Computed values

Experimentally, MgTe (F-43m) has a band gap of 3.5 eV (quoted in the Experimental column of Table 1). With B1WC, we obtain for rhombohedral magnesium telluride (MgTe) [R3m] a theoretical direct band gap of 3.248 eV.
Calculations on tetragonal Ti-Mo-Ni compound Ti₃MoNi₂ [P4/mmm] with DFT (r2SCAN) yield a cell volume per atom of 14.2 A^3/atom.
With r²SCAN+rVV10, we obtain for CdZnAl2In2O8 [Cm] an average electron effective mass of 0.27 m_0.
Calculations on tetragonal GeSi₂Zr [I4/mmm] (constrained to the ZrGa₂Ge lattice) with HSEsol yield a theoretical VBM–CBM gap of 0.00 eV.
Calculations on CaMg6La [P-6m2] with r²SCAN-L yield a theoretical VBM–CBM gap of 0.00 eV.
Calculations on monoclinic indium gallium aluminum phosphide (In₂GaAlP₄) [Pm] (-3% [010] uniaxial strain) with DFT (r2SCAN) (remark: without LO-TO splitting) yield a maximum zone-center phonon frequency (no LO-TO splitting) of 426 cm^-1.
With DFT-PBEsol, we obtain for rhombohedral Mn-Co-Zn compound MnCo₂Zn₄ [R3̄m] (remark: doubtful: the cells may differ in a second way, such as a distortion that only some of them made, so their differences needn't come from the stated change; without LO-TO splitting) a maximum zone-center phonon frequency (no LO-TO splitting) of 273 cm^-1.
With r²SCAN+SOC, we obtain for orthorhombic Pd-Pt-Ag compound Pd₃Pt₅Ag [Imm2] a theoretical VBM–CBM gap of 0.00 eV.
Calculations on tetragonal strontium silver lead sulfide (SrAg₂PbS₄) [I4̄2m] with HISS (remark: doubtful: the cells may differ in a second way, such as a distortion that only some of them made, so their differences needn't come from the stated change; without LO-TO splitting) yield a maximum zone-center phonon frequency (no LO-TO splitting) of 325 cm^-1.
With hybrid DFT (HSE06), we obtain for orthorhombic CuP₃Si₂ [Imm2] (remark: doubtful: it includes the strain energy of another functional's geometry) a formation enthalpy of -0.26 eV/atom.
With r²SCAN+rVV10, we obtain for monoclinic ClPo [C2/m] (+2.25% equibiaxial strain in (001), other strain components zero) an elastic strain energy of 6.190 meV/atom and an average in-plane stress (σxx + σyy)/2 (tensile > 0) of 1.310 GPa.
Experiment gives unstrained BaNiO3 (2H-BaNiO3 type, P63/mmc) a = 5.629, c = 4.811 Å. With hybrid DFT (HSE06), we obtain for 2H-BaNiO₃ [P6₃/mmc] (-2% [0001] uniaxial strain) a lattice parameter a of 5.662 Å, a unit-cell edge length c of 4.679 Å, a density of 6.237 g cm⁻³, a nearest-neighbor distance averaged over all atoms of 2.045 Å, a shortest Ni–X distance (X in the first shell) of 1.847 Å and a longest center-to-vertex distance in the Ni coordination polyhedron of 1.847 Å.
Calculations on orthorhombic CGe₈Si [Imm2] (biaxial ε∥ = -3.6%, (001) plane) with DFT-PBEsol yield a D(E) averaged from about 0.2 eV below to about 0.2 eV above EF of 0.136 states/eV per atom, an elastic strain energy of 26.08 meV/atom and an average in-plane stress (σxx + σyy)/2 (tensile > 0) of -6.017 GPa.
Calculations on MgGa2SiN4 [I-42m] (+3% biaxial strain in the (001) plane) with DFT (r2SCAN) yield a cell volume per atom of 11.2 A^3/atom.
Calculations on orthorhombic yttrium scandium indium nitride (YSc₂InN₄) [Pmm2] (biaxial ε∥ = -1%, (010) plane) with SCAN0 yield a theoretical direct band gap of 2.881 eV.
With DFT (r2SCAN), we obtain for orthorhombic magnesium vanadium oxide (Mg₃V₂O₈) [Cmce] (+1.5% equibiaxial strain in (100), other strain components zero) a nearest-neighbor distance averaged over all atoms of 1.798 Å, a shortest O–X distance (X in the first shell) of 1.697 Å and a longest center-to-vertex distance in the O coordination polyhedron of 1.804 Å.
Calculations on tetragonal Ta-Nb-Mo-W compound Ta₄Nb₂Mo₃W₃ [I4/mmm] with DFT-PBEsol yield a cell volume per atom of 16.4 A^3/atom.
Experimentally, unstrained TaS2 (2H, P63/mmc) has a highest zone-centre phonon of 400 cm⁻¹ (Raman spectroscopy). With HSE06+D3(BJ), we obtain for rhombohedral tantalum sulfide (TaS₂) [R3̄m] (uniaxial strain ∥ [11̄00]: -2.4%, transverse dimensions constant) (remark: without LO-TO splitting) a maximum zone-center phonon frequency (no LO-TO splitting) of 408 cm^-1.
Calculations on Tl2Ga2AlAs5 [R3m] with DFT (r2SCAN) yield a theoretical VBM–CBM gap of 0.00 eV.
Calculations on In4AuSb4As [Imm2] with MACE-MPA-0 (machine-learned potential) yield a cell volume per atom of 33.5 A^3/atom.
Calculations on trigonal Ge₈Si₃Sn [P3m1] with optB88-vdW yield a theoretical VBM–CBM gap of 0.00 eV.
With MS-PBEl, we obtain for monoclinic BCGa₂Ti₆ [C2/m] (remark: doubtful: it includes the strain energy of another functional's geometry) a formation enthalpy of -0.60 eV/atom.
When unstrained GeO2 (hexagonal, quartz type, P3121) is measured, the band gap is 6.6 eV. Calculations on hexagonal GeO₂ (uniaxial strain ∥ [11̄00]: +1.6%, transverse dimensions constant) with DFT (r2SCAN) yield a theoretical direct band gap of 4.241 eV.
With SCAN, we obtain for cubic strontium lead oxide (Sr₃PbO₄) [Pm3̄m] (remark: doubtful: it includes the strain energy of another functional's geometry) a formation enthalpy of -2.57 eV/atom.